Calculated properties

Within r²SCAN+D3(BJ), rhombohedral arsenic telluride is found to have a lowest zone-center optical phonon frequency (negative if imaginary) of 16.78 cm-1. β-W-type InNb3 was studied in PET-OMAD-S (machine-learned potential), where its volume per atom equals 18.2 Å³/atom. In experiments on it, the volume is 18.64 Å³/atom (diffraction). Within DFT-PBEsol, BeCu2BrCl3 (Cm) is found to have a conduction-band effective mass of 0.33 mₑ. Within hybrid DFT (HSE06), tetragonal beryllium selenate (BeSeO4) (I-4, #82) is found to have a calculated direct gap E_g,dir of 6.886 eV. tetragonal ordered Zr0.5Ti0.5PtSi (P-4m2, #115) (under biaxial strain of -0.8% in the (100) plane) was studied in PBEsol+DMFT, where its largest lasting magnetic moment of any d shell in the paramagnetic regime equals 0.000 μ_B and its largest instantaneous d-shell moment m_inst equals 1.566 μ_B. Within DFT-PBEsol, orthorhombic cesium tantalate (CsTaO3) (Cmmm, #65) (remark: without LO-TO splitting) is found to have a highest Γ-point phonon frequency of 697 cm-1. Within r²SCAN+D3(BJ), tetragonal ScSr2SbO6 (I4/m, #87) is found to have a static dielectric constant ε_0 of 19.2. Experimentally, ScSr2SbO6 (tetragonal) has a static permittivity of 12.5 (at 1 MHz). Within DFT-PBEsol, tetragonal GaCs4I5 (I4, #79) is found to have a Hill-averaged shear modulus G_H of 4.51 GPa, an E_VRH of 11.76 GPa, an elastic modulus C11 of 22.55 GPa, an elastic modulus C12 of 5.53 GPa and an elastic modulus C13 of 3.11 GPa. rhombohedral PdSrCl6 (R-3m, #166) was studied in DFT (LDA), where its calculated bandgap equals 0.73 eV. Within r²SCAN+D3(BJ), orthorhombic Al3Cu2AgZr2Sc (Amm2, #38) is found to have a formation energy from the elements of -0.42 eV atom⁻¹. Within DFT-PBEsol, monoclinic K2S2O5 (P2_1/m, #11) (under biaxial strain of -2.25% in the (001) plane, other dimensions fixed) is found to have an elastic strain energy of 3.824 meV atom⁻¹ and a mean in-plane normal stress in the tension-positive convention of -1.648 GPa. rhombohedral DyKTe2 (R-3m, #166) was studied in DFT (r2SCAN), where its formation energy from the elements equals -1.61 eV atom⁻¹. Within DFT (r2SCAN), rhombohedral ordered Rb0.8Li0.2H (R-3m, #166) is found to have a lowest zone-center optical phonon frequency (negative if imaginary) of -252.0 cm-1, a one-third of the trace of the high-frequency dielectric tensor of 2.822, a static refractive index n(0) averaged over directions of 1.680 and a n_e − n_o of -0.007. triclinic HFeO2 (P1, #1) was studied in r²SCAN+rVV10, where its volume per atom equals 9.1 Å³/atom. As measured, HFeO2 (Cmc21) has a volume of 9.31 Å³/atom (diffraction). monoclinic ordered Na0.5Li1.5BF5 (C2/m, #12) was studied in DFT-PBEsol, where its conduction-band effective mass equals 0.69 mₑ. Within AM05, tetragonal CuTi4 (I4/m, #87) is found to have a calculated bandgap of 0.00 eV.